Simulation summary

ZnO in F-43m, -1.5% biaxial strain in the (111) plane; PET-OMat-S (machine-learned potential); elastic strain energy: 3.978 meV/atom; avg. in-plane stress (+ = tension): -3.479 GPa
InAlPSb in Pmm2; DFT (PBEsol) (remark: without LO-TO splitting); highest Γ-point phonon frequency: 367 cm^-1
calcium silver germanide (CaAgGe) in P-62m, (0001) biaxial strain, ε = +1%; DFT (PBEsol); volume per atom: 21.0 Å³ per atom
intermetallic AgCuSn2 in P-6m2; DFT (PBE); frequency of the lowest Γ-point optical mode (negative values denote imaginary frequencies): 53.41 cm^-1
PtAu7 in Fm-3m; WC; D(E) averaged from about 0.2 eV below to about 0.2 eV above E_F: 0.299 states/eV per atom
cesium indium bismuth fluoride (Cs2InBiF6) in Fm-3m; DFT (LDA); frequency of the lowest Γ-point optical mode (negative values denote imaginary frequencies): -89.32 cm^-1
Al2PSb in P3m1, -3% [11-20] uniaxial strain, lateral dimensions fixed; SCAN; calculated minimum direct band gap: 0.565 eV
copper indium aluminum oxide (Cu2InAlO4) in P-3m1; SevenNet-0 (machine-learned potential); G_H: 37.48 GPa; polycrystalline Young's modulus (Hill): 103.1 GPa; single-crystal elastic constant C11: 164.8 GPa; single-crystal elastic constant C12: 84.62 GPa; single-crystal elastic constant C13: 107.2 GPa; single-crystal elastic constant C33: 451.0 GPa
GeSi7C8 in P3m1; DFT (r2SCAN); volume per atom: 10.5 Å³ per atom
Al7PAs6 in Imm2; PET-OMat-S (machine-learned potential); G_H: 40.65 GPa; polycrystalline Young's modulus (Hill): 102.0 GPa
magnesium zinc oxide (MgZn7O8) in Pm; WC; hole eff. mass (directional harmonic avg.): 0.549 m_0
cubic CsPbBr3 in Pm-3m, -3% uniaxial strain along [110]; LAK; hole eff. mass (directional harmonic avg.): 0.211 m_0; elastic strain energy: 1.754 meV/atom; longitudinal stress in uniaxial tension (+) or compression (−): -0.424 GPa [expt.: unstrained CsPbBr3 (Pnma): hole mass 0.26 m_e (angle-resolved photoelectron spectroscopy)]
GeSi2O6 in C222, (100) biaxial strain, ε = +1.2%; PET-OMat-S+D3(BJ) (machine-learned potential); elastic strain energy: 2.194 meV/atom; avg. in-plane stress (+ = tension): 2.006 GPa
SiSn in Pmma, +1.5% biaxial strain in the (001) plane, other dimensions held; RPBE (remark: doubtful); D(E) averaged from about 0.2 eV below to about 0.2 eV above E_F: 0.059 states/eV per atom
cobalt blue (CoAl2O4); DFT (r2SCAN); hole eff. mass (directional harmonic avg.): 4.142 m_0; maximum local spin moment: 2.524 μ_B [expt.: ordered moment 1.9 μB (spinel, for Co, 3 K, neutron powder diffraction)]
InSb3Te6, freestanding sheet; PBEsol+D3(BJ) (remark: doubtful); conduction band minimum below the vacuum level: 4.68 eV
CuNiAs2O7 in P21; PBE+U; a: 5.176 Å; lattice parameter b: 8.488 Å; unit-cell edge length c: 7.252 Å; angle between the a and c axes of the conventional cell: 110.5 deg
cobalt(II) selenide in P63/mmc; DFT (LDA); volume per atom: 13.6 Å³ per atom [expt.: volume 15.12 Å³/atom (diffraction)]
Na2ScBiSb in P4/nmm, at 1 GPa; DFT (PBEsol); volume per atom: 29.1 Å³ per atom
indium aluminum antimonide (InAl2Sb3) in P3m1, 1.5 GPa; DFT (PBEsol) (remark: without LO-TO splitting); highest Γ-point phonon frequency: 327 cm^-1
thallium hexafluorosilicate in Fm-3m, (111) biaxial strain, ε = -3%; DFT (PBEsol) (remark: without LO-TO splitting); highest Γ-point phonon frequency: 705 cm^-1 [expt.: unstrained Tl2SiF6 (Fm-3m): highest zone-centre phonon 690 cm⁻¹ (powder, ATR infrared spectroscopy)]
HfNb2TiO8 in Cmm2, +3% biaxial strain in the (010) plane; DFT (PBEsol); maximum local spin moment: 0.661 μ_B; elastic strain energy: 31.80 meV/atom; avg. in-plane stress (+ = tension): 14.10 GPa
Ba2SrTi3O9 in Pm, +1.2% biaxial strain in the (001) plane; B3LYP; calculated band gap: 3.65 eV
Pb2GeSi in R3m; DFT (PBE); calculated band gap: 0.00 eV